Rb2ScRuO6 (space group Fm-3m, cubic) / LDA / density of states within about 0.2 eV of the Fermi level: 0.385 states/eV per atom
KNa2YCl6 (space group R3, rhombohedral), biaxial ε_∥ = -3%, (0001) plane / GGA-PBEsol / energy relative to the unstrained cell: 6.083 meV/atom / mean in-plane stress, positive in tension: -0.978 GPa
Ag2CuNTe4 (space group I-4, tetragonal) / HSE / density of states within about 0.4 eV of the Fermi level: 0.229 states/eV per atom
Cd5HgS5Te (space group P3m1, trigonal), at 2 GPa / r²SCAN / lattice constant a: 4.200 Å / lattice constant c: 20.57 Å / density: 5.552 g/cm³ / mean distance to the nearest neighbour: 2.548 Å / shortest distance from S to its first shell of neighbours: 2.505 Å / longest distance from S to its first shell of neighbours: 2.559 Å
Ti3SbO2 (space group P-3m1, trigonal), at 12 GPa / LDA+U / density of states within about 0.2 eV of the Fermi level: 0.762 states/eV per atom
Ga3Al2P4Sb (space group R3m, rhombohedral) / GFN1-xTB (tight binding) / volume: 23.1 Å³ per atom
NaZr2Cl6 (space group P-31m, trigonal), at the lattice parameters of NaTi2Cl6 / PBEsol+SOC / density of states within about 0.2 eV of the Fermi level: 1.000 states/eV per atom
FeZnZr2O6 (space group R3) / PET-OMat-S (machine-learned potential) / bulk modulus: 148 GPa
Pt2Ni (space group P-3m1) / GGA-PBEsol (remark: doubtful: two programs disagree under PBEsol) / extinction coefficient at 589 nm: 4.649
CrHfCN (space group Imma, orthorhombic) / HSE12s / density of states within about 0.4 eV of the Fermi level: 0.066 states/eV per atom / spin polarisation near the Fermi level: -1.25 % / largest spin moment on one atom: 2.681 μB
CaPdAgSn2 (space group F222, orthorhombic), F222-type ordering / optB88-vdW (remark: doubtful: it includes the strain energy of another functional's geometry) / formation energy: -0.42 eV per atom
BaOsF6 (space group R-3m, rhombohedral), at 5 GPa / HSE / computed band gap: 2.15 eV
Pb3O4 (space group Pbam, orthorhombic), [100] axis strained uniaxially by +1% / r²SCAN / volume: 17.2 Å³ per atom; vs experiment: unstrained Pb3O4 (P42/mbc): volume = 18.20 Å³/atom (293 K, diffraction)
cubic NO2 (space group Im-3) / r²SCAN / computed smallest direct gap: 3.091 eV
CsCaBiBr6 (space group P312, trigonal) / r2SCAN0 / computed band gap: 5.44 eV
ZnBi2O6 (space group Pnnm, orthorhombic), at the lattice parameters of NiBi2O6 / GGA-PBEsol / computed smallest direct gap: 0.457 eV; vs experiment: ZnBi2O6 (P42/mnm): band gap = 1.8 eV (approximate, n-type conducting)
CaLu2ZrO6 (space group R3, rhombohedral) / MACE-MPA-0+D3(BJ) (machine-learned potential) / volume: 13.6 Å³ per atom
Sc2GeTe (space group I-42d, tetragonal) / r²SCAN / volume: 32.0 Å³ per atom
Co4Pt5Cu (space group P4/mmm), +3% biaxial strain in the (001) plane / MACE-MPA-0 (machine-learned potential) / volume: 13.9 Å³ per atom
C4Se6 (space group P21/c, monoclinic) / HSE06+D3(BJ) (remark: doubtful) / electron effective mass: 1.44 electron masses
Ru3PtNi2 (space group Pmma, orthorhombic) / HSE (remark: doubtful: it includes the strain energy of another functional's geometry) / formation energy: 0.26 eV per atom
fcc Ar / HSE06+D3 / density: 1.542 g/cm³ / mean distance to the nearest neighbour: 3.933 Å / lattice constant a: 5.562 Å / mean distance from the Ar site to its 12 nearest neighbours: 3.933 Å; vs experiment: density = 1.77 g/cm³ (solid, solid), a = 5.316 Å (α, fcc, solid below -189.35 C)
PdS2I6 (space group P-1) / r2SCAN+rVV10 (remark: doubtful: it includes the strain energy of another functional's geometry) / formation energy: -0.30 eV per atom
Ni2Co3In3 (space group P-62m, hexagonal) / PET-OMat-S (machine-learned potential) (remark: without LO-TO splitting) / highest zone-center phonon: 242 cm⁻¹